| Formula | Symmetry | System | Theory | Remark | Result | experiment |
|---|---|---|---|---|---|---|
| Ca2Pd3Ag | P63/mmc | - | r2SCAN | - | electronic density of states near the Fermi level (within about 0.4 eV) 0.384 states/eV per atom | - |
| Co2AgCu | R3m | - | EAM (force field) | - | G_Hill 41.81 GPa; aggregate Young's modulus Y (VRH) 113.9 GPa; elastic stiffness c11 206.8 GPa; elastic stiffness c12 106.8 GPa; elastic stiffness c13 93.57 GPa; elastic stiffness c33 242.6 GPa | - |
| rock-salt scandium monosulphide | - | point defect Bi_Sc, site fraction 1/27 | r2SCAN | doubtful | ΔE_sub 5.14 eV | - |
| Na16Ba6N | Im-3m | neutral Na vacancy (6-fold site), 46-atom cell, from the pure elements | HSE06 | doubtful: it includes the strain energy of another functional's geometry | E_form 0.49 eV | - |
| ordered GeS0.5Te0.5 | R3m | (11-20) slab, film 8.0 angstroms in thickness | HSE06 | - | calculated direct gap Eg,dir 1.265 eV | - |
| IrSr4O6 | R-3c | point defect Se_O, site fraction 1/24 | SevenNet-0 (machine-learned potential) | - | ΔE_sub 3.20 eV | - |
| MnAuAg | I4mm | - | r²SCAN+rVV10 | - | volume 16.4 Å³/atom | - |
| RuIr | I41/amd | - | MS-PBEl | - | electronic density of states near the Fermi level (within about 0.2 eV) 0.889 states/eV per atom; average Fermi velocity 6.597 10⁵ m/s | - |
| Rh3Nb13 | Amm2 | point defect Pt_Rh (next to 11 Nb and 3 Rh), site fraction 1/6 | r²SCAN+D3(BJ)-ATM | - | ΔE_sub -0.40 eV | - |
| ordered K2Na0.25Li0.75P | Imm2 | - | PET-OMat-S+D3(BJ) (machine-learned potential) | - | volume 26.9 Å³/atom | - |
| LuY3Ca2O8 | Cm | - | PBEsol | - | formation enthalpy -3.44 eV per atom | - |
| ZrHf6C3N4 | C2/m | neutral point defect Vac_Hf (next to 6 C), 42-atom cell, chemical potentials of the pure elements | HSE06 | doubtful: it includes the strain energy of another functional's geometry | E_form 8.86 eV | - |
| NbV2W3Mo6 | Cmmm | (010) surface, 4.7 Å film | PBEsol | - | surface energy 3.84 J m-2 | - |
| SnAu4Ag | C2/m | - | WC | - | volume 18.3 Å³/atom | - |
| CoW | P63/mmc | point defect Ir_Co, site fraction 1/18 | rev-vdW-DF2 | - | electronic density of states near the Fermi level (within about 0.4 eV) 0.931 states/eV per atom | - |
| ordered Hf0.5Zr0.5PdGe | Pmn21 | - | GAM | - | G_Hill 93.23 GPa; aggregate Young's modulus Y (VRH) 231.2 GPa; highest Gamma-point phonon wavenumber of the calculated cell 273.1 cm⁻¹; Voigt-Reuss-Hill Poisson ratio ν_VRH 0.240; aggregate compressional wave velocity VP 5.181 km/s; vt (polycrystal) 3.031 km/s | - |
| Au3Mn | I4/mmm | (100) slab, film 8.0 angstroms in thickness | BEEF-vdW | doubtful | electronic density of states near the Fermi level (within about 0.2 eV) 0.551 states/eV per atom | - |
| 1T-hafnium(IV) sulfide | P-3m1 | ultrathin sheet, 1 layer thick | rev-vdW-DF2 | - | formation enthalpy -1.65 eV per atom | - |
| Ta4Mn5NbNi2 | C2/m | - | HSE06 | - | electronic density of states near the Fermi level (within about 0.4 eV) 0.551 states/eV per atom; formation energy referenced to the R-3m phases of Ta2Nb3Ni and Ta2Mn3Ni 15.76 meV atom⁻¹ | - |
| TaP | I41md | Mn substituting for Ta, 25% Mn | HSE06+SOC | doubtful: the moment doesn't fit the electron count, so bands are partly filled on this k-mesh | calculated energy gap between occupied and unoccupied states 0.000 eV; total magnetic moment per cell 2.694 μ_B; highest spin magnetic moment among all atomic sites 3.816 μ_B; largest orbital moment magnitude on any atom 0.038 μ_B | - |
| CuNpPO | P4/nmm | - | SevenNet-0 (machine-learned potential) | - | volume 14.6 Å³/atom | volume 14.57 Å³/atom (100 K, diffraction) |
| CuP4 | P21/c | (010) surface, 9.7 Å film | PBEsol | - | work function Φ 4.98 eV | - |
| WSe3O12 | R-3 | - | SevenNet-l3i5 (machine-learned potential) | - | bulk modulus B 106 GPa | - |
| ZnLiKO2 | C2/m | point defect Fe_Zn, site fraction 1/6 | HSE06 | doubtful | calculated width of the largest electronic gap close to EF 2.243 eV | - |
| InBa2 | Pnma | (010) slab, film 11.7 angstroms in thickness | LDA | doubtful: it includes the strain energy of another functional's geometry | surface energy 0.49 J m-2 | - |
| Cu2AgSbTe4 | I-42m | - | r2SCAN | - | electronic density of states near the Fermi level (within about 0.4 eV) 0.285 states/eV per atom | - |
| Al2VTi | I4/mmm | neutral point defect Va_Al, 36 atoms per supercell | r²SCAN+rVV10 | - | electronic density of states near the Fermi level (within about 0.4 eV) 0.685 states/eV per atom | - |
| anhydrous calcium sulfate | P6422 | neutral point defect Vac_S, 54 atoms per supercell | HSE06 | - | largest displacement of a host atom 1.147 angstrom | - |
| Al4PdPt3Ca2 | P-4m2 | - | r2SCAN | - | cell parameter a 4.310 angstrom; c lattice constant 10.07 angstrom | - |
| Sc2Ir6B | Fm-3m | Nb substituting for Sc, 1 in 8 | r2SCAN | - | electronic density of states near the Fermi level (within about 0.4 eV) 0.381 states/eV per atom | - |
| ordered Ta0.8Nb0.2W | P4/mmm | (110) slab, film 9.1 angstroms in thickness | HSE06 | - | electronic density of states near the Fermi level (within about 0.2 eV) 0.566 states/eV per atom | - |
| ordered Ga0.8Al0.2Sb | I-4 | (100) slab, film 4.8 angstroms in thickness | HISS | - | calculated direct gap Eg,dir 0.445 eV | Ga0.8Al0.2Sb (alloy, F-43m): band gap 0.94 eV (300 K, cast ingot, p-type 8.6e17 to 2.8e18 cm-3, optical) |